{"formula": "AuLa2Ge", "sg": "#123", "xc": "OFR2", "theoretical band gap [eV]": 0.00}
{"formula": "Pt6Y2Si", "sg": "#12", "case": "(1 0 0) slab, 9.3 Å film", "xc": "DFT-r2SCAN", "theoretical band gap [eV]": 0.00}
{"formula": "AuBa2P", "case": "(110) slab, about 8 Å thick (on the ordered crystal's own axes)", "xc": "DFT-HSE06", "theoretical band gap [eV]": 0.64}
{"formula": "Co2TaB4", "sg": "#71", "case": "(0 0 1) slab, 6.2 Å film", "xc": "HISS", "theoretical band gap [eV]": 0.00}
{"formula": "Mo8Ru", "sg": "I4/mmm", "case": "(110) surface, 13.2 Å film", "xc": "DFT-r2SCAN", "theoretical band gap [eV]": 0.00}
{"formula": "Zn2CdPbSe4", "sg": "#82", "case": "(1 0 0) slab, 9.2 Å film", "xc": "DFT-HSE06", "theoretical band gap [eV]": 2.86}
{"formula": "Sn3SiAs4S4", "sg": "#1", "xc": "HSE06+D3", "theoretical band gap [eV]": 1.55}
{"formula": "TaScO4", "sg": "#31", "xc": "DFT-HSE06", "theoretical band gap [eV]": 5.82}
{"formula": "LiNaTe", "sg": "#129", "case": "(1 0 0) slab, 9.0 Å film", "xc": "GW (G₀W₀@r²SCAN)", "theoretical band gap [eV]": 3.97}
{"formula": "Ru8Si3Ge9", "sg": "P1", "xc": "DFT-HSE06", "remark": "doubtful: the cells may differ in a second way, such as a distortion that only some of them made, so their differences needn't come from the stated change", "theoretical band gap [eV]": 0.89}
{"formula": "AlLaS3", "sg": "#167", "xc": "B3LYP", "theoretical band gap [eV]": 2.56}
{"formula": "Zn2Ag8Sc", "sg": "#12", "case": "(1 1 0) slab, 4.0 Å film", "xc": "DFT-HSE06", "theoretical band gap [eV]": 0.00}
{"formula": "Al3PtHf3Ge2", "sg": "#189", "xc": "HSE12s", "theoretical band gap [eV]": 0.00}
{"formula": "KIBr", "sg": "#12", "xc": "DD-r²SCANH", "theoretical band gap [eV]": 4.50}
{"formula": "Co10CuNi", "sg": "Cm", "xc": "WC", "theoretical band gap [eV]": 0.00}
{"formula": "Ta6Ti3ZrSi8", "sg": "#1", "xc": "HSE12s", "theoretical band gap [eV]": 0.00}
{"formula": "KTlO", "sg": "C2/m", "case": "(010) surface, 7.2 Å film", "xc": "HSEsol", "theoretical band gap [eV]": 2.06}
{"formula": "V3CrRh20", "sg": "Fmm2", "xc": "DFT-HSE06", "theoretical band gap [eV]": 0.00}
{"formula": "SnCaN2", "sg": "#166", "xc": "DFT-HSE06", "theoretical band gap [eV]": 2.73, "expt.": "band gap 2.3 eV (UV-vis diffuse reflectance)"}
{"formula": "CuAsO4", "sg": "#109", "case": "(1 1 0) slab, 6.7 Å film", "xc": "optB88-vdW", "theoretical band gap [eV]": 0.29}
{"formula": "LaRu2Sb2", "sg": "Fmmm", "xc": "TM", "theoretical band gap [eV]": 0.00}
{"formula": "Ta2WC3", "sg": "I4/mmm", "case": "(001) surface, 13.2 Å film", "xc": "TM", "theoretical band gap [eV]": 0.00}
{"formula": "ZnIr3V2", "sg": "#123", "case": "(1 1 0) slab, 7.9 Å film", "xc": "optB88-vdW", "theoretical band gap [eV]": 0.00}
{"formula": "GeSi3", "sg": "#122", "case": "(1 1 0) slab, 15.5 Å film, hydrogen-capped", "xc": "HSEsol+SOC", "theoretical band gap [eV]": 1.39}